Simulation summary

formula, symmetry, case, measured, method, remark, ω_max(Γ) [cm-1]
trigonal InGaNAs, P3m1, -, -, MACE-MPA-0 (machine-learned potential), without LO-TO splitting, 430
cubic GeHfO3, Pm-3m, -, -, PBE, without LO-TO splitting, 603
rock salt TiC, Fm-3m, biaxially strained by -0.75% in the (001) plane, -, PBE, without LO-TO splitting, 534
tetragonal LaYGa2S6, P4/mmm, -, -, SevenNet-l3i5 (machine-learned potential), without LO-TO splitting, 361
tetragonal BaCa2PbO, P4/mmm, "(100) plane strained biaxially by +1%, remaining dimensions unchanged", -, SevenNet-0 (machine-learned potential), without LO-TO splitting, 250
2H-Si0.5Ge0.5, -, -, "Si0.5Ge0.5 (diamond-type random alloy, Fd-3m): highest zone-centre phonon = 490 cm⁻¹ (film, 300 K, Raman scattering)", GFN1-xTB (tight binding), without LO-TO splitting, 333
monoclinic ordered Sc0.5Al0.5N, C2/m, biaxially strained by +1.6% in the (010) plane, -, PBEsol, without LO-TO splitting, 689
LuTaO4, Pnc2, -, -, SevenNet-l3i5 (machine-learned potential), without LO-TO splitting, 801
cubic CuAlCr4S8, F-43m, biaxially strained by -1.5% in the (001) plane, -, PBE, without LO-TO splitting, 418
tetragonal K2BiNbO6, P4/mmm, -, -, SevenNet-0 (machine-learned potential), without LO-TO splitting, 616
trigonal La2O3, P-3m1, biaxially strained by +1.2% in the (10-10) plane, "unstrained La2O3 (P-3m1): highest zone-centre phonon = 408 cm⁻¹ (single crystal, Raman spectroscopy)", LDA, without LO-TO splitting, 445
hexagonal ordered W0.5Mo0.5Se2, P-6m2, -, -, r2SCAN+rVV10, without LO-TO splitting, 354